Simulation summary

formula	symmetry	case	experiment	functional	volume [Å³/atom]
silicon (Si)	Ia-3, No. 206	[001] axis strained uniaxially by +2.4%	unstrained Si (Ia-3): volume 18.26 Å³/atom (diffraction)	PET-MAD-S 1.6 (machine-learned potential)	18.6
V2Ni4Ge5	Ibam, No. 72	[100] axis strained uniaxially by +2%	-	PBEsol	13.5
CdCa2Sb2	Cmc21, No. 36	-	CdCa2Sb2 (Pnma): volume 29.25 Å³/atom (120 K, diffraction)	WC	28.3
C29H23OP	Cc, No. 9	at 0.5 gigapascals	C29H23OP (Cc) at ambient pressure: volume 10.57 Å³/atom (273 K, diffraction)	PET-OMAD-S+D3(BJ) (machine-learned potential)	9.3
Ni2SnSb	P-6m2	-	-	MS1	16.7
silver zinc tin sulfide (Ag2ZnSnS4)	P2, No. 3	-	-	PBEsol	22.6
calcium selenide (CaSe)	R-3m, No. 166	-	-	r²SCAN+D3(BJ)	37.4
Ni2GeSi	Pmc21, No. 26	-	-	PBEsol	12.5
Sc4ZrLi5	P4/mmm	-	-	PBEsol	20.0
TiSiC2	R3m, No. 160	-	-	r2SCAN	11.7
MnPt3	P4/mmm	+2.4% biaxial strain in the (001) plane	unstrained MnPt3 (Pm-3m): volume 14.83 Å³/atom (diffraction)	SevenNet-0 (machine-learned potential)	14.3
Mg2LuWO6	R3	-	-	r2SCAN	11.3